Calculated properties

vdW-DF-cx gives tetragonal Sr2NiWO6 (under uniaxial strain of -1% in the [001] direction) a highest spin moment of any atom of 1.563 Bohr magnetons. Experimentally, unstrained Sr2NiWO6 (tetragonal B-site ordered double perovskite, I4/m) has an ordered moment of 1.9 μB (for Ni, 1.5 K, neutron powder diffraction).